| formula | symmetry | system | measured | theory | result |
|---|---|---|---|---|---|
| Mg2Mn5O12 | P2/m | - | - | r²SCAN+U | theoretical minimum direct band gap 2.41 eV |
| Li4BaP2 | R-3m | - | - | hybrid DFT (HSE06) | theoretical minimum direct band gap 2.00 eV |
| YOs3B2 | P6/mmm | - | - | DFT (r2SCAN) | density 14.16 g/cc; atomisation energy per atom 7.18 eV atom⁻¹; electronic DOS g(E_F) 0.47 per eV per atom |
| indium(I) fluoride (InF) | P4/nmm | - | - | r²SCAN+U | density 5.58 g/cc; electronic DOS g(E_F) 0.018 per eV per atom |
| ordered Mg0.25Hg0.75Se | P-43m | - | - | hybrid DFT (HSE06) | theoretical minimum direct band gap 0.76 eV |
| CsCdAlSe3 | P2221 | - | - | DFT (r2SCAN) | ΔE_f -1.10 eV atom⁻¹ |
| Tm2PdPt5B2 | P4mm | - | - | DFT (PBE) | B_0 175 GPa |
| cubic perovskite praseodymium orthoaluminate | - | treated as non-magnetic | - | DFT (PBE) | density 6.56 g/cc |
| potassium hexachloromanganate(IV) (K2MnCl6) | Fm-3m | - | density 2.56 g/cm³ (K2PtCl6 type, powder, X-ray density) | r²SCAN+U | density 2.51 g/cc; decomposition energy ΔE_d (compound minus competing phases) -48 meV/atom |
| Co4NiPt | P-6 | transition: Curie | - | PBE force theorem | θ_CW (magnetic force theorem) 1593 K; force-theorem magnon bandwidth 535 meV; coefficient D of the long-wavelength magnon dispersion ħω ≈ Dq² from the force theorem 848 meV Å² |
| MoFe4Si3 | Im-3m | - | - | DFT (PBE) | net spin moment 0.00 μB/atom |
| RbAuI2 | P2/m | - | - | hybrid DFT (HSE06) | net spin moment 0.00 μB/atom |
| lithium magnesium germanate (Li2MgGeO4) | C2221 | - | - | DFT (r2SCAN) | density 3.21 g/cc; decomposition energy ΔE_d (compound minus competing phases) 12 meV/atom; atomisation energy per atom 4.86 eV atom⁻¹ |
| Sc3TlC | Pm-3m | - | - | DFT (r2SCAN) | B_0 105 GPa |
| Hg3O2Cl2 | P21/c | - | volume 19.60 Å³/atom (diffraction) | DFT (r2SCAN) | V/N 19.8 Å³/atom |
| Ni3ZnN | Pm-3m | - | - | DFT (r2SCAN) | density 8.21 g/cc; decomposition energy ΔE_d (compound minus competing phases) -8 meV/atom; atomisation energy per atom 4.22 eV atom⁻¹; electronic DOS g(E_F) 0.48 per eV per atom |
| ordered CuGa0.5Al0.5Se2 | Pc | - | - | DFT (r2SCAN) | ΔE_f -0.66 eV atom⁻¹ |
| SnB2O3F2 | P31m | - | - | r²SCAN+rVV10 | net spin moment 0.00 μB/atom |
| Ta3In | Pm-3n | - | - | DFT (PBE) | V/N 18.9 Å³/atom |
| K2TlBiCl6 | P21/c | - | - | r²SCAN+rVV10 | density 3.77 g/cc; decomposition energy ΔE_d (compound minus competing phases) 34 meV/atom; atomisation energy per atom 3.14 eV atom⁻¹ |
| MnV3(OH)12 | P1 | - | - | r²SCAN+U+rVV10 | ΔE_f -1.56 eV atom⁻¹ |
| ThFeAsN | P4/nmm | - | - | DFT (r2SCAN) | density 8.63 g/cc; decomposition energy ΔE_d (compound minus competing phases) -109 meV/atom; atomisation energy per atom 5.82 eV atom⁻¹ |
| YH2S2I | P21/m | - | - | r²SCAN+D4 | ΔE_f -1.14 eV atom⁻¹ |
| LuHfNbO6 | Pc | - | - | hybrid DFT (HSE06) | ΔE_f -3.34 eV atom⁻¹ |